Calculations on YLaCF in R3m with DFT (r2SCAN) yield a density of 6.04 g/cm³, an energy above competing phases of 69 meV/atom, a cohesive energy of 5.84 eV/atom and a states at Fermi level of 0.38 per eV per atom. With self-consistent phonons (a learned potential corrected by PBEsol, on DFT's structure as the potential relaxed it when warm), we obtain for Li3BN2 in C2/m (temperature: 300) a lowest static frequency in the superlattice at 300 K by SCPH in a potential corrected to PBEsol of 58 cm⁻¹, a static frequency of the softest mode that doubles the cell at 300 K by SCPH in a potential corrected to PBEsol of 65 cm⁻¹, a static frequency of the lowest optical mode at Γ at 300 K by SCPH in a potential corrected to PBEsol of 136 cm⁻¹, a static frequency of the lowest optical mode at Γ, if it's polar, at 300 K by SCPH in a potential corrected to PBEsol of 136 cm⁻¹, an anharmonicity σ at 300 K by SCPH in a potential corrected to PBEsol of 0.24 and a volume at 300 K by SCPH in a potential corrected to PBEsol of 9.38 Å³ per atom. Experimentally, Li3BN2 (P42/mnm) has a volume of 9.45 Å³/atom (diffraction). Calculations on Tc2BH in P6_3/mmc with DFT (r2SCAN) yield a logarithmic mean energy of the phonons that couple of 35.8 meV and a product of λ and the phonons' mean square energy in r2SCAN of 638 meV². Calculations on yttrium gold oxide (YAuO2) in R-3m with DFT (r2SCAN) yield a computed band gap of 3.02 eV. Calculations on HfGeTe4 in Cmc2_1 with r2SCAN, of the electrons alone, at long wavelengths yield a birefringence of 0.814 and a refractive index of 3.647. Calculations on Cs3InGe3Cl12 in R3m with r2SCAN+rVV10 (remark: without LO-TO splitting) yield a top optical phonon of 320 cm⁻¹. Calculations on KNaB2O4 in C2 with DFT (r2SCAN) yield an electronic permittivity of 2.34, a lowest optical vibration of 57 cm⁻¹, a highest vibration at Γ, with the longitudinal shift of 1565 cm⁻¹ and a polar coupling factor 1/ε∞ − 1/ε0 of 0.297. Calculations on NbTlOBr4 in C2 with a switching path yield an ideal switching field of 3.4 MV/cm.